First-principles data

Calculations on Mg2AlNbO6 [R3] with HSE06@PBE yield a calculated widest gap in the density of states around EF of 6.022 eV and a calculated energy gap between occupied and unoccupied states of 6.022 eV.

With PBE+D4, we obtain for InGaAlAs3 [Pm] a calculated widest gap in the density of states around EF of 0.463 eV and a calculated energy gap between occupied and unoccupied states of 0.463 eV.

Calculations on TiSi6C7 [R3m] with vdW-DF2 yield a calculated widest gap in the density of states around EF of 1.036 eV and a calculated energy gap between occupied and unoccupied states of 1.036 eV.

With r²SCAN+rVV10, we obtain for a neutral Se monovacancy (VSe) (site 4 of 5) in W4Se5Te3 [Pm] (24 atoms per supercell) a calculated widest gap in the density of states around EF of 0.585 eV and a calculated energy gap between occupied and unoccupied states of 0.585 eV.

Calculations on substitutional I on the Te site (ITe) (site 1 of 3) in Mo4S3Se2Te3 [Cm] (dopant: I, 8.33%) with vdW-DF-C09 yield a calculated widest gap in the density of states around EF of 0.536 eV and a calculated energy gap between occupied and unoccupied states of 0.000 eV.

With PBEsol, we obtain for substitutional Zn on the Ga site (ZnGa) (site 1 of 2) in GaAl2Sb3 [P3m1] (substitution level 1/6) a calculated widest gap in the density of states around EF of 0.374 eV and a calculated energy gap between occupied and unoccupied states of 0.000 eV.

With PBEsol0, we obtain for MoWS4 [P-6m2] a calculated widest gap in the density of states around EF of 2.111 eV and a calculated energy gap between occupied and unoccupied states of 2.111 eV. In the lab, MoWS4 (alloy, P63/mmc) shows a band gap of 1.4 eV (photoluminescence at ambient conditions).

With LDA, we obtain for GaAlSb2 [R3m] a calculated widest gap in the density of states around EF of 0.348 eV and a calculated energy gap between occupied and unoccupied states of 0.348 eV.

Calculations on InAlAs2 [R3m] with HSE06 yield a calculated widest gap in the density of states around EF of 1.337 eV and a calculated energy gap between occupied and unoccupied states of 1.337 eV.

With LDA, we obtain for a neutral C-on-Si antisite in 3C-SiC [F-43m] (54-atom cell) a calculated widest gap in the density of states around EF of 1.312 eV and a calculated energy gap between occupied and unoccupied states of 1.312 eV. As measured, undoped SiC (beta, F-43m) has a band gap of 2.4 eV.

With PBE+D3(BJ), we obtain for Br substituting for Se (2-fold site) in Sb2Se3 [Pnma] (1 in 24) a calculated widest gap in the density of states around EF of 0.786 eV and a calculated energy gap between occupied and unoccupied states of 0.000 eV. When undoped Sb2Se3 (orthorhombic, Pnma) is measured, the band gap is 1.2 eV (0 K, approximate).

Calculations on Mo2STe3 [P3m1] with rev-vdW-DF2 yield a calculated widest gap in the density of states around EF of 0.245 eV and a calculated energy gap between occupied and unoccupied states of 0.245 eV.

With r²SCAN, we obtain for a neutral Si-on-Sn antisite in SiSn [P3m1] (36-atom cell) a calculated widest gap in the density of states around EF of 0.329 eV and a calculated energy gap between occupied and unoccupied states of 0.329 eV.

Calculations on Cu2InAlO4 [C2/m] with r²SCAN yield a calculated widest gap in the density of states around EF of 1.278 eV and a calculated energy gap between occupied and unoccupied states of 1.278 eV.

With PBE, we obtain for substitutional P on the O site (PO) (site 2 of 2) in SnO2 [Cmmm] (12.5% P-doped, under -2.4% (110) epitaxial strain) a calculated widest gap in the density of states around EF of 0.503 eV and a calculated energy gap between occupied and unoccupied states of 0.000 eV. In experiments on undoped SnO2 (phase not stated), the band gap is 3.6 eV (bulk, approximate).

With PBE, we obtain for substitutional vanadium on the W site in WSeTe [P63mc] (-1.5% biaxial strain in the (0001) plane, 1/8 doping) (remark: doubtful: the moment doesn't fit the electron count, so bands are partly filled on this k-mesh) a calculated widest gap in the density of states around EF of 0.535 eV and a calculated energy gap between occupied and unoccupied states of 0.000 eV.

With r²SCAN, we obtain for substitutional Cd on the Na site (CdNa) in NaSi2N3 [Cmc21] (dopant: Cd, 25%) a calculated widest gap in the density of states around EF of 2.516 eV and a calculated energy gap between occupied and unoccupied states of 0.000 eV.

Calculations on substitutional Zr on the Hf site (ZrHf) in HfTiO4 [C2/m] (substitution level 1/6) with rVV10 yield a calculated widest gap in the density of states around EF of 2.753 eV and a calculated energy gap between occupied and unoccupied states of 2.753 eV. When HfTiO4 (orthorhombic, Pbcn) is measured, the optical gap is 3.42 eV (nanostructure, nanocrystalline sputtered film, allowed indirect transition, optical transmission).

Calculations on substitutional Mg on the Al site (MgAl) (next to 2 As and 2 P) in Al2InGaP3As [Cm] (substitution level 1/12) with r²SCAN+D3(BJ)-ATM yield a calculated widest gap in the density of states around EF of 1.618 eV and a calculated energy gap between occupied and unoccupied states of 0.000 eV.

Calculations on substitutional As on the S site (AsS) (site 1 of 2) in 4H-SnS2 [P63mc] (dopant: As, 6.25%) with PBE0 yield a calculated widest gap in the density of states around EF of 0.519 eV, a calculated energy gap between occupied and unoccupied states of 0.000 eV, a M_tot per cell of 1 Bohr magnetons and a largest atomic spin magnetic moment of 0.284 Bohr magnetons. Experiment gives undoped SnS2 (4-layer polytype, P63mc) a band gap of 2.22 eV (optical absorption).

Calculations on Sn substituting for Bi (site 1 of 2) in Bi2GaAlO6 [R3] (1 in 8) with PBE0+D3(BJ)-ATM (remark: doubtful) yield a calculated widest gap in the density of states around EF of 2.112 eV.

Calculations on CsY2CAs [P4mm] (under +1% of biaxial strain in the (001) plane (on the ordered crystal's own axes)) with LDA yield a calculated widest gap in the density of states around EF of 0.378 eV and a calculated energy gap between occupied and unoccupied states of 0.378 eV.

With HSE06@PBE, we obtain for BaO2 [Immm] (under -1.6% of biaxial strain in the (100) plane) a calculated widest gap in the density of states around EF of 3.803 eV and a calculated energy gap between occupied and unoccupied states of 3.803 eV.

Calculations on Ta2O5 [Cmmm] with PBE0 yield a calculated widest gap in the density of states around EF of 4.289 eV and a calculated energy gap between occupied and unoccupied states of 4.289 eV. In experiments on Ta2O5 (phase not stated), the band gap is 4.0 eV (approximate).

With SCAN, we obtain for CaCl2-type GeO2 (at a (100) biaxial strain of -1%) a calculated widest gap in the density of states around EF of 2.295 eV and a calculated energy gap between occupied and unoccupied states of 2.295 eV. Measurements on unstrained GeO2 (rutile, P42/mnm) find a band gap of 4.6 eV.

With LDA, we obtain for substitutional Cl on the S site (ClS) in Cd2SSe [P3m1] (dopant: Cl, 25%) a calculated widest gap in the density of states around EF of 0.354 eV and a calculated energy gap between occupied and unoccupied states of 0.000 eV.

With PBE, we obtain for InGa2Al3N6 [P3m1] a calculated widest gap in the density of states around EF of 1.078 eV and a calculated energy gap between occupied and unoccupied states of 1.078 eV.

With GFN1-xTB (tight binding), we obtain for WMo3S4Se4 [Cm] (remark: doubtful: it relaxed to a cell whose proportions differ from the given one's by over 8%) a calculated widest gap in the density of states around EF of 1.116 eV and a calculated energy gap between occupied and unoccupied states of 1.116 eV.

With r²SCAN, we obtain for Al substituting for Ge (site 3 of 3) in a sheet of GeAs (5.56% Al) a calculated widest gap in the density of states around EF of 1.707 eV and a calculated energy gap between occupied and unoccupied states of 0.000 eV.

Calculations on neutral Se on the S site (SeS) in Pb4SeS3 [Pm-3m] (32 atoms per supercell) with PBE0@PBE yield a calculated widest gap in the density of states around EF of 1.118 eV and a calculated energy gap between occupied and unoccupied states of 1.118 eV.

Calculations on substitutional As on the S site (AsS) (3-fold site) in PbZnS2 [R3m] (substitution level 1/14) with PBE0 (remark: doubtful) yield a calculated widest gap in the density of states around EF of 1.341 eV and a calculated energy gap between occupied and unoccupied states of 1.341 eV.

Calculations on substitutional Ga on the Mo site (GaMo) (next to 6 S) in Mo2S3Se [R3m] (substitution level 1/8) with GFN1-xTB (tight binding) yield a calculated widest gap in the density of states around EF of 0.551 eV and a calculated energy gap between occupied and unoccupied states of 0.000 eV. Measurements on Mo2S3Se (alloy, P63/mmc) find an optical gap of 1.79 eV (1 layer, photoluminescence).